Simulation summary

The (10-10) facet of wurtzite GaAs [P63mc, no. 186] was studied in r2SCAN+rVV10, where its γ_surf equals 0.74 J/m^2. Experimentally, GaAs (zinc-blende, F-43m) has a surface energy of 0.86 J/m² ((110) face).

Ba1 P10 [Cmc21, no. 36] was studied in r2SCAN, where its bulk elastic modulus equals 30 GPa.

Cu1 Ga2 H1 O4 [P21/m, no. 11] was studied in r2SCAN+D4, where its total magnetic moment per atom equals 0.00 μB per atom.

Within r2SCAN, Cl2 Cu3 S1 [Imm2, no. 44] is found to have a total magnetic moment per atom of 0.00 μB per atom.

Cu1 Li1 Ni1 Sb2 Zn1 [I212121, no. 24] was studied in r2SCAN+rVV10, where its modulus of rigidity equals 27 GPa and its Young's modulus E equals 72 GPa.

Within r2SCAN, Ba4 O10 Ru3 [Cmce, no. 64] is found to have a modulus of rigidity of 49 GPa and a Young's modulus E of 127 GPa.

Within r2SCAN+rVV10, Cu1 O4 S1 [Pnma, no. 62] is found to have a volume per atom of 11.1 Å³ per atom. In the lab, it shows a volume of 11.36 Å³/atom (diffraction).

Within r2SCAN, the (21-30) surface of AuGaO2 [P63/mmc] is found to have a γ_surf of 1.07 J/m^2.

K2CuAs [Cmcm] was studied in HSE06, where its calculated VBM–CBM gap equals 1.76 eV.

Within r2SCAN+rVV10, the (001) surface of RbLa4InTe4 [C2/m] is found to have a γ_surf of 0.47 J/m^2.

Ca1 Mg1 Te2 [I-42d, no. 122] was studied in r2SCAN+rVV10, where its total magnetic moment per atom equals 0.00 μB per atom.

Within r2SCAN, W3 Zn1 Zr1 [P4mm, no. 99] is found to have a volume per atom of 16.8 Å³ per atom.

Within band alignment (HSE06, as a correction to r2SCAN+rVV10), the (001) facet of Cl3 Ga1 [Cmce, no. 64] (remark: about 0.4 eV less on a face of like energy) is found to have a minimum band offset relative to GaAs (HSE06) of 0.42 eV and a HSE06 conduction band offset relative to GaAs for the most stable surface of 0.42 eV.

As1 In3 Rh2 [Fmm2, no. 42] was studied in r2SCAN, where its calculated VBM–CBM gap equals 0.00 eV.

Ni2PtSi6 [Immm] was studied in LDA, where its bulk elastic modulus equals 167 GPa.

Cu1 Sb1 Sr1 [P63/mmc, no. 194] was studied in r2SCAN, where its calculated VBM–CBM gap equals 0.08 eV.

Within r2SCAN, the (01-18) facet of C3 N1 Ti3 V1 [R3m, no. 160] is found to have a γ_surf of 1.58 J/m^2.

Within r2SCAN, double perovskite Ba2MgWO6 [Fm-3m, no. 225] is found to have a ρ_calc of 7.20 g/cm³, an energy relative to competing phases of -54 meV per atom and an E_coh per atom of 6.09 eV atom⁻¹.

C8 Nb4 Sc4 Sn1 Zr2 [P2/m, no. 10] was studied in r2SCAN, where its E_form equals -0.76 eV atom⁻¹.

The (101) facet of B2 C1 Co4 Y1 [Cmmm, no. 65] was studied in r2SCAN, where its γ_surf equals 2.08 J/m^2.

Within r2SCAN, Ga3 Ni4 Y2 [Cmce, no. 64] is found to have a bulk elastic modulus of 123 GPa.

ZnTa2O6 [P42/mnm] was studied in r2SCANh, where its calculated minimum direct band gap equals 4.31 eV, its ρ_calc equals 8.47 g/cm³ and its energy relative to competing phases equals 7 meV per atom. In experiments on ZnTa2O6 (Pbcn), the band gap is 4.36 eV.

H1 Ru5 [C2/m, no. 12] was studied in r2SCAN, where its total magnetic moment per atom equals 0.00 μB per atom.

Within r2SCAN, Ag1 Nb2 Se4 [Cmce, no. 64] is found to have a total magnetic moment per atom of 0.00 μB per atom.

The (11-21) facet of Be8 S5 Se3 [P3m1, no. 156] was studied in r2SCAN (remark: may be polar), where its γ_surf equals 0.66 J/m^2.

Within r2SCAN, Co1 Pt3 Sn4 [Cmce, no. 64] is found to have a bulk elastic modulus of 131 GPa.

Within HSE06, CsAs3O6 [C2/c] is found to have a calculated minimum direct band gap of 5.10 eV and a ρ_calc of 2.82 g/cm³.

Within r2SCAN, the (111) facet of orthorhombic Mo2C (slab: large) is found to have a *H2O adsorption energy ΔE from r2SCAN of -1.14 eV, a *NH3 adsorption energy ΔE from r2SCAN of -1.42 eV and a H2O adsorption energy minus NH3 adsorption energy with the r2SCAN meta-GGA functional of 0.28 eV.

Mg3MoN4 [Pmn21] was studied in r2SCANh, where its calculated minimum direct band gap equals 4.29 eV, its calculated Eg (with SOC) equals 4.20 eV, its ρ_calc equals 3.68 g/cm³ and its energy relative to competing phases equals -74 meV per atom.

Al1 Fe1 Mn2 [Pmma, no. 51] was studied in r2SCAN, where its maximum magnetic moment on an individual atom equals 3.38 μB, its magnetization equals 0.00 T and its spin polarization ratio at the Fermi energy (absolute value) equals 0.00 %.

Within r2SCAN, Al1 Ru8 Si5 Ti2 [P4/mmm, no. 123] is found to have a bulk elastic modulus of 269 GPa.

Ga1 Sn3 [I-42d, no. 122] was studied in r2SCAN+rVV10, where its E_form equals 0.15 eV atom⁻¹.